Computed values

| compound | symmetry | case | method | result | experimental value |
|---|---|---|---|---|---|
| cubic SrTiO₃ | - | (110) plane strained biaxially by -1% | GW (G0W0 from PBE) | calculated band gap 3.2 eV | unstrained SrTiO3 (Pm-3m): band gap 3.2 eV (powder, photoelectrochemical photocurrent spectrum) |
| cubic CuPdAgIn | #216 | - | DFT-PBE | volume 17 Å³ per atom | - |